Task: estimate the r2SCAN result for NiSi15(CN2)8N16 in P1, #1.
Answer: volume 13.0 Å³/atom

Q: What does r2SCAN give for La2Ni15In11 in Cm, #8?
A: The volume is 16.3 Å³/atom.

Task: estimate the HSE06+D3 result for Sr2Bi2O2Te3 in C2/m, #12.
Answer: volume 26.4 Å³/atom

Task: estimate the r2SCANh result for Na2PdSe2 in Cmc21, #36.
Answer: volume 22.4 Å³/atom

Task: estimate the r2SCAN result for Ba2ZnWO6 in Fm-3m, #225.
Answer: volume 13.4 Å³/atom
Experiment gives it a volume of 13.37 Å³/atom (diffraction).

Q: What does r2SCAN give for mullite-type Bi2Fe2Al2O9?
A: The volume is 12.9 Å³/atom.

Q: What does r2SCAN give for LuHfN2 in R-3m, #166?
A: The volume is 12.3 Å³/atom.

Task: estimate the HSEsol result for CsScP2S7 in C2, #5.
Answer: volume 26.3 Å³/atom

Q: What does r2SCAN give for Pr4SbTe3 in I4/mmm, #139?
A: The volume is 33.2 Å³/atom.

Task: estimate the r2SCAN result for ordered Mg0.5Cd0.25Zn0.25Se in I-42m, #121.
Answer: volume 25.9 Å³/atom

Q: What does r2SCAN give for SrCd4Sn2 in P42/mnm, #136?
A: The volume is 26.6 Å³/atom.

Q: What does r2SCAN give for ordered Cs0.25Na0.75Li3SiO4 in I4/m, #87?
A: The volume is 10.5 Å³/atom.